At the PET-OMAD-S+D3(BJ) (machine-learned potential) level, In3GaTe2Se2 (#156) (-0.5% biaxial strain in the (0001) plane) shows an energy relative to the unstrained structure of 0.311 meV/atom and an average in-plane stress (σ_xx + σ_yy)/2 (tensile > 0) of -0.368 GPa.
At the PET-OMAD-S (machine-learned potential) level, NiCuAl2 (P4/mmm) (+4.5% biaxial strain in the (001) plane, other dimensions held) shows an energy relative to the unstrained structure of 39.21 meV/atom and an average in-plane stress (σ_xx + σ_yy)/2 (tensile > 0) of 10.29 GPa.
According to PBE+D3, 2H-SiC (-0.8% biaxial strain in the (10-10) plane) has a hole eff. mass (directional harmonic avg.) of 0.746 m_e, an energy relative to the unstrained structure of 2.354 meV/atom and an average in-plane stress (σ_xx + σ_yy)/2 (tensile > 0) of -4.508 GPa. In experiments on unstrained SiC (α, hexagonal, P63mc), the hole mass is 1 m_e.
According to DFT-PBE, a sheet of NbSnS2Se2 has an average nearest-neighbour interatomic distance of 2.570 Å, a thickness t measured between outermost atomic centres of 3.231 Å, a cell length a of 3.598 Å, a lattice parameter b of 6.685 Å and a mean distance d_avg of the 6 nearest atoms from the Nb site of 2.538 Å.
According to rev-vdW-DF2, CrFeI4 (Cm) has a magnetization M of 1.30 μB/atom.
According to DFT-PBE, NiSnP2O8 (#12) has a mean distance d_avg of the 4 nearest atoms from the P site of 1.558 Å.
At the DFT-PBE level, LaAlO3 (I4/mcm) shows a calculated direct band gap of 3.678 eV. In the lab, LaAlO3 (R-3c) shows a band gap of 5.6 eV (single crystal, optical measurement).
At the DFT-PBEsol level, CdZn3SO3 (#6) (-0.75% biaxial strain in the (001) plane) shows a cell volume per atom of 14.6 A^3/atom.
At the DFT-PBE level, Fe2PtNi (#10) shows a cell length a of 4.471 Å, a lattice parameter b of 2.662 Å, a lattice parameter c of 4.526 Å, a density of 11.88 g cm⁻³, an average nearest-neighbour interatomic distance of 2.602 Å and a conventional unit cell angle β of 108.5 deg.
At the DFT-PBEsol level, AlVSe4 (I-4) shows a cell volume per atom of 25.2 A^3/atom.
According to DFT-PBEsol, ε-Bi2O3 (Pccn) (remark: doubtful) has a cell length a of 4.975 Å. In experiments on it, a = 4.955, b = 12.73, c = 5.585 Å (293 K, diffraction, on the paper's own axes).
At the DFT-PBEsol level, BaH2 (#62) shows a conduction-band effective mass of 0.58 m_e.
At the PET-OMat-S (machine-learned potential) level, LaB6 (#221) (+1.5% uniaxial strain along [001]) shows an energy relative to the unstrained structure of 3.062 meV/atom and a uniaxial stress (tension positive) of 6.428 GPa.
At the DFT-PBEsol level, Ta3Nb3CN2 (#156) (-1.5% biaxial strain in the (0001) plane) shows a cell volume per atom of 13.2 A^3/atom.
According to DFT-r2SCAN, WMoO6 (#38) has a cell volume per atom of 14.1 A^3/atom.
At the DFT-PBEsol level, 4H-ZnS (+1.6% biaxial strain in the (0001) plane) (remark: without LO-TO splitting) shows a highest optical phonon frequency at Γ of 331 cm⁻¹. As measured, unstrained ZnS (F-43m) has a highest zone-centre phonon of 278 cm⁻¹ (at 16 K, by Raman scattering).
At the DFT-PBE level, BaCaTi2O6 (#123) (-2.4% biaxial strain in the (110) plane, other dimensions held) shows an energy relative to the unstrained structure of 19.88 meV/atom and an average in-plane stress (σ_xx + σ_yy)/2 (tensile > 0) of -11.12 GPa.
According to MS2, Li2Sn5 (#127) (remark: doubtful: it includes the strain energy of another functional's geometry) has an enthalpy of formation of -0.26 eV/atom.
According to DFT-PBEsol, PbSiGe2 (P3m1) (-2.25% uniaxial strain along [11-20], other dimensions held) has a density of states within about 0.2 eV of the Fermi energy of 0.148 states/eV per atom, an energy relative to the unstrained structure of 4.578 meV/atom and a uniaxial stress (tension positive) of -2.410 GPa.
According to DFT (LDA), pyrochlore Lu2Ti2O7 has a calculated direct band gap of 2.573 eV.
At the SCAN level, Ga2NP (#115) (-3.6% uniaxial strain along [100]) shows a cell volume per atom of 15.2 A^3/atom.
According to DFT-PBEsol, cubic perovskite LaNiO3 has a density of 7.521 g cm⁻³, an average nearest-neighbour interatomic distance of 2.049 Å, a cell length a of 3.785 Å and a mean distance d_avg of the 6 nearest atoms from the Ni site of 1.892 Å. When LaNiO3 (rhombohedral, R-3c) is measured, the density is 7.219 g/cm³.
At the DFT-PBE level, SnGe6SeTe6 (#8) (+1.5% uniaxial strain along [100]) (remark: doubtful) shows a lattice parameter c of 24.45 Å.
According to DFT-PBE, MgZn3Sn2Si2N8 (#5) has a hole eff. mass (directional harmonic avg.) of 1.181 m_e.
According to DFT-r2SCAN, ScInN2 (#166) has a calculated energy band gap of 2.32 eV.
At the SevenNet-0+D3(BJ) (machine-learned potential) level, La3AgGeS7 (#173) (-2% biaxial strain in the (0001) plane) shows a cell volume per atom of 22.0 A^3/atom.
According to DFT (LDA), rutile CoF2 (+1.6% biaxial strain in the (001) plane, other dimensions held) has a lowest optical phonon frequency at Γ (imaginary shown as negative) of 65.69 cm⁻¹.
According to DFT-PBE, Zr6AlSb (#12) (-2% biaxial strain in the (001) plane) has a calculated energy band gap of 0.00 eV.
At the DFT-PBE level, Cd3SeTe2 (#119) (-1.2% uniaxial strain along [100]) shows a conduction-band effective mass of 0.05 m_e.
According to PET-OMat-S (machine-learned potential), ZrNbN2 (P-3m1) has a compression modulus of 247 GPa.
At the DFT-PBE level, wurtzite GaN (P63mc) (+2% biaxial strain in the (0001) plane) shows a cell volume per atom of 12.1 A^3/atom. When unstrained GaN (P63mc) is measured, the volume is 11.52 Å³/atom (diffraction).
At the DFT-PBE level, GdScO3 (#62) (-0.5% biaxial strain in the (001) plane) shows a maximum site-projected spin moment of 6.775 Bohr magnetons, an energy relative to the unstrained structure of 0.678 meV/atom and an average in-plane stress (σ_xx + σ_yy)/2 (tensile > 0) of -1.395 GPa.